First-principles data

- Y2PbTiO6 (space group R32): optB88-vdW formation energy -3.03 eV per atom
- NbTaTi2Si4 (space group Pmmm): MS2 (remark: doubtful: it includes the strain energy of another functional's geometry) formation energy -0.35 eV per atom
- Sc2Si2O7 (space group P21/m): DFT-PBEsol formation energy -3.18 eV per atom
- SnZnSe2 (space group R-3m): rev-vdW-DF2 formation energy -0.44 eV per atom
- NbMo (space group R-3m): DFT-PBEsol formation energy 0.27 eV per atom
- Si4Ge3C (space group P-43m): DFT-PBEsol formation energy 0.25 eV per atom
- CsTe2O6 (space group R-3m): MACE-MPA-0 (machine-learned potential) (remark: doubtful) formation energy -1.37 eV per atom
- SrSc2B2O7 (space group R32): DFT (LDA) formation energy -3.38 eV per atom
- delta-WN (space group P-6m2): DFT (LDA) (remark: doubtful: it includes the strain energy of another functional's geometry) formation energy -0.52 eV per atom [lab value: formation enthalpy -24.5 kJ/mol (δ, WC-type, 298 K)]
- Ag2Pb (space group P6/mmm): MACE-MPA-0 (machine-learned potential) formation energy 0.11 eV per atom
- AuNiSn2 (space group P-3m1): vdW-DF formation energy -0.05 eV per atom
- LiV5Cu6O12 (space group C2): PBE+U formation energy -1.63 eV per atom
- lanthanum diantimonide (space group Cmce): DFT-PBEsol formation energy -0.90 eV per atom [lab value: formation enthalpy -276 kJ/mol, or -0.954 eV/atom (300 K, direct-reaction isoperibol calorimetry)]
- ZrMoCoSi2 (space group I-4m2): MACE-MPA-0 (machine-learned potential) formation energy -0.49 eV per atom
- NbWS2Se2 (space group P-6m2): PET-OMat-S (machine-learned potential) (remark: doubtful: it includes the strain energy of another functional's geometry) formation energy -0.75 eV per atom
- HfTiSi4 (space group Amm2): DFT-PBE formation energy -0.57 eV per atom
- W3P (space group I-42m): LAK (remark: doubtful: it includes the strain energy of another functional's geometry) formation energy -0.02 eV per atom
- BaSrSn2Se6 (space group Imm2): DFT-r2SCAN formation energy -1.07 eV per atom
- barium metastannate (space group R-3c): DFT-r2SCAN (remark: doubtful: it includes the strain energy of another functional's geometry) formation energy -2.50 eV per atom
- GeSiC2 (space group P3m1): DFT-PBE (remark: doubtful: it includes the strain energy of another functional's geometry) formation energy 0.09 eV per atom
- Ca2Ni5Ga6Al6 (space group R-3m): DFT-PBE formation energy -0.36 eV per atom
- Cu3ZnO4 (space group Cmmm): DFT-PBE (remark: doubtful) formation energy -0.64 eV per atom
- HfMoCN (space group P3m1): SevenNet-l3i5 (machine-learned potential) formation energy -0.81 eV per atom
- CoAg2NiAl4 (space group I4mm): DFT-PBEsol formation energy -0.27 eV per atom
- Pb2HfTiO6 (space group R3m): MS2 (remark: doubtful: it includes the strain energy of another functional's geometry) formation energy -2.43 eV per atom
- SnGe (space group P3m1): DFT-PBEsol formation energy 0.08 eV per atom
- Mo2CuAl5 (space group P4/mmm): DFT-r2SCAN (remark: doubtful: it includes the strain energy of another functional's geometry) formation energy -0.31 eV per atom
- PdCu3 (space group Pmmm): PET-OMat-S (machine-learned potential) formation energy -0.08 eV per atom
- 6H-carborundum, initialized in the P63mc phase: DFT (LDA) formation energy -0.27 eV per atom [lab value: formation enthalpy -65.2 kJ/mol (6H, 298 K)]
- CaPt (space group P213): DFT-PBE (remark: doubtful: it includes the strain energy of another functional's geometry) formation energy -0.64 eV per atom
- In2B4N3P3 (space group Cm): DFT-PBEsol formation energy -0.13 eV per atom
- GaIn3N4 (space group P3m1): PET-MAD-S 1.6 (machine-learned potential) formation energy -0.21 eV per atom